Calculated properties

Q: What does CHGNet 0.3.0 (machine-learned potential) give for PtNiSi2 (Pmc2_1) (+2.4% equibiaxial strain in (010), other strain components zero)?
A: The strain energy is 12.38 meV atom⁻¹ and the average in-plane stress (σ_xx + σ_yy)/2 (tensile > 0) is 5.994 GPa.

Q: What does DFT (LDA) give for Pb2TiSnO6 (P4/mmm)?
A: The directionally averaged hole effective mass (harmonic mean) is 0.450 mₑ.

Q: What does LAK give for BaFe2PAs (I4mm) (+3.6% uniaxial strain along [110])?
A: The D(E) averaged from about 0.2 eV below to about 0.2 eV above E_F is 0.555 states/eV per atom.

Q: What does HSE06@PBE give for Ba2LaRuO6 (C2/m) (at a pressure of 5 GPa)?
A: The net magnetization is 0.3 μB per atom.

Q: What does DFT-PBEsol give for TiGe3Si2N8 (Pm)?
A: The mass density is 4.308 g/cm³, the average nearest-neighbor distance ⟨d_NN⟩ is 1.785 Å, the lattice parameter a is 7.912 Å, the b-axis length is 3.038 Å, the unit cell dimension c is 7.924 Å and the lattice parameter β (conventional cell) is 118.6 degrees.

Q: What does SCAN give for ordered LiAgSnSb1.5As0.5 (Fmm2) (under biaxial strain of -2.4% in the (100) plane)?
A: The calculated bandgap is 0.0 eV.

Q: What does PBE+D3(BJ) give for Re2SSe2Te (P-3m1)?
A: The net magnetization is 0.1 μB per atom.

Task: estimate the DFT-PBE result for CoPdCu (P-3m1) (+1.5% biaxial strain in the (0001) plane, other dimensions held).
Answer: D(E) averaged from about 0.2 eV below to about 0.2 eV above E_F 0.975 states/eV per atom, spin polarisation in the vicinity of the Fermi level -64.77 % and maximum atom-resolved spin moment 1.788 Bohr magnetons

Q: What does HSE06@PBE give for CsAuSe (Cmcm) (+3.6% uniaxial strain along [100], other dimensions held)?
A: The calculated bandgap is 2.6 eV.

Q: What does DFT-PBE give for ordered Si0.5Ge0.25Sn0.25 (P3m1) (under biaxial strain of -2% in the (0001) plane)?
A: The strain energy is 9.999 meV atom⁻¹ and the average in-plane stress (σ_xx + σ_yy)/2 (tensile > 0) is -3.229 GPa.

Task: estimate the DFT-r2SCAN result for GaAlNAs (R3m) (+1.5% biaxial strain in the (0001) plane).
Answer: lattice parameter a 3.644 Å, unit cell dimension c 17.70 Å, mass density 4.544 g/cm³, average nearest-neighbor distance ⟨d_NN⟩ 2.068 Å, shortest Al–X distance (X in the first shell) 1.871 Å and maximum distance from Al to its first-shell neighbors 1.871 Å

Experiment gives Si0.5Ge0.5 (diamond-type random alloy, Fd-3m) a highest zone-centre phonon of 490 cm⁻¹ (film, 300 K, Raman scattering).
Q: What does DFT-PBEsol give for zinc-blende SiGe (F-43m) (remark: without LO-TO splitting)?
A: The highest phonon wavenumber at q = 0 (without LO–TO splitting) is 404 cm⁻¹.

Task: estimate the DFT-r2SCAN result for ordered In0.5Al0.5N (R-3m).
Answer: cell volume per atom 10 Å³ per atom

Task: estimate the DFT (LDA) result for MoAs2 (I4/mmm).
Answer: D(E) averaged from about 0.2 eV below to about 0.2 eV above E_F 0.681 states/eV per atom

Task: estimate the DFT (LDA) result for TiSi4C5 (R3m) (at a pressure of 6 GPa).
Answer: average electron effective mass 1.09 mₑ

In the lab, SrTiO3 (Pm-3m) shows a band gap of 3.31 eV (powder, diffuse reflectance).
Q: What does GW (G₀W₀@PBE) give for cubic SrTiO3 (Pm-3m)?
A: The calculated bandgap is 3.3 eV.